Simulation summary

| compound | space group | case | functional | result | experiment |
|---|---|---|---|---|---|
| Hg₄P₆N₁₂S | I-43m, #217 | - | HSE06 | calculated smallest valence-to-conduction band gap at the same k-point 3.467 eV | - |
| NaCl-type indium phosphide | - | +1.6% uniaxial strain along [110] | GAM | average volume per atom 21.9 Å3/atom | unstrained InP (F-43m): volume 25.03 Å³/atom (diffraction) |